Computed values

Mg$_{3}$Zn$_{4}$O$_{7}$ [R3m], +3% (0001) biaxial strain, out-of-plane dimension fixed
functional: r2SCAN meta-GGA
remark: without LO-TO splitting
maximum zone-center phonon frequency (no LO-TO splitting): 631 1/cm

MgRhZn [Amm2], +3% equibiaxial strain in (100)
functional: DFT (PBEsol)
remark: without LO-TO splitting
maximum zone-center phonon frequency (no LO-TO splitting): 332 1/cm

CdCu$_{2}$SiSe$_{4}$ [I$\bar{4}$2m]
functional: r2SCAN meta-GGA
remark: without LO-TO splitting
maximum zone-center phonon frequency (no LO-TO splitting): 406 1/cm

GaAlAsSb [R3m], +1.5% [11$\bar{2}$0]/[0001] shear strain
functional: PET-OMat-S (machine-learned potential)
remark: without LO-TO splitting
maximum zone-center phonon frequency (no LO-TO splitting): 352 1/cm

LaTeF [P63/mmc]
functional: PET-MAD-S 1.6 (machine-learned potential)
remark: without LO-TO splitting
maximum zone-center phonon frequency (no LO-TO splitting): 248 1/cm

CoCuAl$_{5}$ [Cm]
functional: DFT (PBEsol)
remark: without LO-TO splitting
maximum zone-center phonon frequency (no LO-TO splitting): 403 1/cm

LiSe$_{8}$ [P$\bar{1}$]
functional: HSE06+D3(BJ)
remark: without LO-TO splitting
maximum zone-center phonon frequency (no LO-TO splitting): 398 1/cm

TaNiSi [F$\bar{4}$3m], external pressure of 10 GPa
functional: r2SCAN meta-GGA
remark: without LO-TO splitting
maximum zone-center phonon frequency (no LO-TO splitting): 334 1/cm

perovskite gadolinium scandium oxide, uniaxial [001] strain of -2%
functional: DFT (PBEsol)
remark: without LO-TO splitting
maximum zone-center phonon frequency (no LO-TO splitting): 660 1/cm
lab value: unstrained GdScO3 (Pnma): highest zone-centre phonon = 669 cm⁻¹ (single crystal, polarized Raman scattering at room temperature)

CdSnS$_{2}$ [C2/m], +2.4% (001) biaxial strain, out-of-plane dimension fixed
functional: r2SCAN meta-GGA
remark: without LO-TO splitting
maximum zone-center phonon frequency (no LO-TO splitting): 236 1/cm

Be$_{5}$Ti [P6/mmm]
functional: r2SCAN meta-GGA
remark: without LO-TO splitting
maximum zone-center phonon frequency (no LO-TO splitting): 787 1/cm

Sr$_{4}$SeS$_{2}$Te [Pmmm], in the unit cell of Ba$_{4}$SeS$_{2}$Te
functional: DFT (PBEsol)
remark: without LO-TO splitting
maximum zone-center phonon frequency (no LO-TO splitting): 180 1/cm

InAl$_{3}$N$_{3}$P [P3m1]
functional: HSE06 hybrid DFT
remark: without LO-TO splitting
maximum zone-center phonon frequency (no LO-TO splitting): 748 1/cm

Ba$_{2}$LaTaO$_{6}$ [R$\bar{3}$], -1.2% equibiaxial strain in (10$\bar{1}$0)
functional: DFT (PBEsol)
remark: without LO-TO splitting
maximum zone-center phonon frequency (no LO-TO splitting): 778 1/cm

VWS4 [Amm2], on the lattice of NbWS4
functional: HSE06+D3(BJ)
remark: doubtful; without LO-TO splitting
maximum zone-center phonon frequency (no LO-TO splitting): 469 1/cm

B20 RuGe [P2$_{1}$3], uniaxial [111] strain of -1%
functional: BEEF-vdW
remark: without LO-TO splitting
maximum zone-center phonon frequency (no LO-TO splitting): 291 1/cm